Ca5Pd6Ge6 (Im-3m): theory against experiment

### Volume
| source | value | notes |
|---|---|---|
| r²SCAN | 19.87 Å³/atom | calculated |
| measured | 19.88 Å³/atom | 293 K, diffraction |